Simulation summary

## Sc2S2Se in R-3m, No. 166
vdW-DF-cx results
V/N: 22.0 Å³ per atom

## CsAlSi in P-6m2, No. 187
PET-MAD-S 1.6 (machine-learned potential) results
V/N: 32.4 Å³ per atom

## NiAs-type ScTe, (11-20) in-plane biaxial strain of -1%
MACE-MPA-0 (machine-learned potential) results
V/N: 25.4 Å³ per atom

## SrCu2O2 in I41/amd, No. 141, +0.8% uniaxial strain parallel to [110]
CHGNet 0.3.0 (machine-learned potential) results
V/N: 15.0 Å³ per atom

## NaCdP in P-6m2, No. 187
DFT-LDA results
V/N: 22.5 Å³ per atom

## wurtzite InSb in P63mc
DFT (PBEsol) results
V/N: 34.6 Å³ per atom
experiment: InSb (F-43m): volume = 34.12 Å³/atom (diffraction)

## ordered In0.5Al0.5BP2 in Pmm2, No. 25
PET-OMat-S (machine-learned potential) results
V/N: 17.0 Å³ per atom

## Si2SnGe in Cc, -1% uniaxial strain along [001]
hybrid DFT (HSE06) results
V/N: 23.8 Å³ per atom